First-principles data

When CsRbMn₂H₆ in Fm3̄m is calculated with r2SCAN+rVV10, the volume per atom is 13.9 Å³ per atom.

We ran r2SCAN meta-GGA on Hg2CdI6 in I-42m and found that its calculated smallest direct gap is 2.34 eV.

When CdPbPo₂ in P2₁2₁2₁ is calculated with r2SCAN+rVV10, the modulus of rigidity (G) is 14 GPa and the Young's modulus of elasticity is 35 GPa.

When MnCoSn₄ in I422 is calculated with r2SCAN meta-GGA, the largest local moment is 3.27 μB, the saturation magnetisation μ_0M_s is 0.00 T, the spin polarization ratio at the Fermi energy (absolute value) is 0.0 % and the energy gain of the FM state over the most stable alternative spin configuration is -57 meV per magnetic atom.

When Rb2MoO4 in R3m is calculated with r2SCANh, the ΔEf is -2.10 eV atom⁻¹. Experiment gives Rb2MoO4 (C2/m) a formation enthalpy of -1493.7 kJ/mol.

We ran r2SCAN meta-GGA on indium oxyfluoride in Fddd and found that its total magnetic moment per atom is 0.00 μB/atom.

When ScRhSi₂ in Pnma is calculated with r2SCAN meta-GGA, the ΔEf is -0.95 eV atom⁻¹.

When NaBrO3 in P213 is calculated with DFT (PBE), the mass density is 3.14 g cm⁻³, the energy above the convex hull of competing phases is 60 meV/atom and the cohesion energy is 2.94 eV atom⁻¹. As measured, it has a density of 3.339 g/cm³.

We ran HSEsol on Cs₂SbICl₅ in Cmmm and found that its calculated bandgap energy is 0.24 eV.

When Pb₂Fe₅O₉ in C2/m is calculated with r2SCAN+U, the calculated smallest direct gap is 0.87 eV.

We ran HSE06 hybrid DFT on Li₃InP₂ in I4̄2d and found that its calculated smallest direct gap is 2.06 eV. Experiment gives Li3InP2 (I41/acd) a band gap of 1.99 eV (powder, UV-Vis reflectance).

We ran r2SCANh on ZnAlAsTe in Cm and found that its volume per atom is 25.4 Å³ per atom.

When K₃Cu₃MnF₁₂ in C2/c is calculated with HSE06 hybrid DFT, the largest local moment is 3.25 μB and the saturation magnetisation μ_0M_s is 0.00 T.

When Li2Sc2CS2 in R-3m is calculated with r2SCAN meta-GGA, the mass density is 2.89 g cm⁻³, the energy above the convex hull of competing phases is 88 meV/atom and the cohesion energy is 4.98 eV atom⁻¹.

When CaZn2F6 in Aea2 is calculated with r2SCAN meta-GGA, the ΔEf is -3.13 eV atom⁻¹.

When LiBeAlF₆ in P1 is calculated with r2SCAN meta-GGA, the total magnetic moment per atom is 0.00 μB/atom.